Calculated properties

With LAK, we obtain for Ni3TeO6 [R3] a formation energy per atom of -1.37 eV/atom. Experiment gives it a formation enthalpy of -1265 kJ/mol (powder, 298 K, transpiration vapour pressure).
With revPBE, we obtain for RbCoF3 [Pm-3m] a unit-cell edge length a of 4.244 Å. In the lab, it shows a = 4.141 Å.
Calculations on hexagonal InYO3 [P63cm] with PBE+D3 yield a unit-cell edge length a of 6.305 Å and a c of 12.304 Å. In the lab, it shows a = 6.26, c = 12.249 Å (diffraction).
Calculations on orthorhombic V2O5 [Pmmn] with RPBE (remark: it relaxed far from the starting structure) yield a computed bandgap energy of 2.09 eV. Experimentally, it has an optical gap of 2.2 eV (orthorhombic, single crystal, optical absorption edge).
With MS2, we obtain for cubic Laves phase Al2Y an elastic stiffness c33 of 187 GPa, an elastic stiffness c44 of 59.0 GPa and an elastic stiffness c66 of 59.0 GPa.
Calculations on tetragonal AlLiO2 [P41212] with vdW-DF2 yield a longitudinal sound velocity of 8.18 km/s, a vT of 4.71 km/s and a T_Debye of 700 K. In experiments on AlLiO2 (phase not stated), the Debye temperature is 676 K (calorimetric, low-temperature heat capacity).
With hybrid DFT (HSE06), we obtain for monoclinic InKS2 [C2/c] a unit-cell edge length a of 11.124 Å, a b-axis length of 11.125 Å, a c of 15.113 Å and a β angle of 100.69 degrees.
Calculations on tetragonal LaOBr [P4/nmm] with rev-vdW-DF2 yield a formation energy per atom of -3.13 eV/atom.
Calculations on full-Heusler Ni2HfSn [Fm-3m] with rev-vdW-DF2 yield a volume per atom of 15.2 Å^3/atom. In experiments on it, the volume is 15.19 Å³/atom (diffraction).
Calculations on rhombohedral SbI3 [R-3] with LAK yield a volume per atom of 47.3 Å^3/atom. In experiments on SbI3 (R-3), the volume is 42.20 Å³/atom (diffraction).
With r²SCANh, we obtain for NaLuS2 [R-3m] a formation energy per atom of -2.14 eV/atom.
Calculations on C15 Cu2Mg with hybrid DFT (HSE06) yield a unit-cell edge length a of 7.070 Å. As measured, Cu2Mg (Fd-3m) has a = 7.034 Å (C15).
Calculations on α-Dy with vdW-DF3-opt2 (remark: 4f moments left out) yield a total magnetic moment per atom of 0.00 μB/atom. In experiments on Dy (P63/mmc), the saturation moment per atom is 10 μB (hcp, 0 K).
Calculations on monoclinic InSb2S4Cl [C2/m] with BLYP (remark: it relaxed far from the starting structure) yield a formation energy per atom of -0.45 eV/atom.
Calculations on Cs2KMnF6 [Fm-3m] with HSE06+D3 yield a volume per atom of 18.2 Å^3/atom.
Calculations on B2 AlSc [Pm-3m] with BEEF-vdW yield a unit-cell edge length a of 3.370 Å. In the lab, it shows a = 3.45 Å (CsCl type, 298 K).
Calculations on tetragonal Ga3Fe [P42/mnm] with MACE-MPA-0 (a learned potential that was trained on PBE), at its own relaxed structure and not DFT's yield a volume per atom of 15.8 Å^3/atom. Measurements on it find a volume of 16.07 Å³/atom (diffraction).
Calculations on monoclinic GeP with vdW-DF-cx yield a formation energy per atom of -0.02 eV/atom. As measured, it has a formation enthalpy of -24.37 kJ/mol (298 K, dissociation pressure).
Calculations on olivine-type Al2BeO4 with PBE+D3 yield a computed min. direct gap of 6.35 eV. Measurements on it find a band gap of 9.0 eV (chrysoberyl, single crystal).
Calculations on tremolite (Ca2Mg5Si8O24H2) with HSE06+D3 yield a unit-cell edge length a of 9.743 Å, a b-axis length of 17.914 Å, a c of 5.242 Å and a β angle of 104.90 degrees.
With vdW-DF3-opt2, we obtain for trigonal PtSe2 [P-3m1] a unit-cell edge length a of 3.783 Å and a c of 4.943 Å. As measured, it has a = 3.72, c = 5.06 Å (CdI2 type (C6)).
With HSE06+D3, we obtain for TiAl3-type Pt3V a formation energy per atom of -0.57 eV/atom. Measurements on it find a formation enthalpy of -110 kJ/mol, or -0.284 eV/atom (direct synthesis calorimetry at 1473 K).
Calculations on tetragonal AuCsCl3 perovskite [I4/mmm] with vdW-DF3-opt2 yield a formation energy per atom of -1.24 eV/atom.
Calculations on tetragonal BiOBr [P4/nmm] with BEEF-vdW yield a computed bandgap energy of 2.36 eV. Experimentally, it has an optical gap of 2.72 eV (powder, Kubelka-Munk plot, indirect (exponent 1/2), UV-vis diffuse reflectance).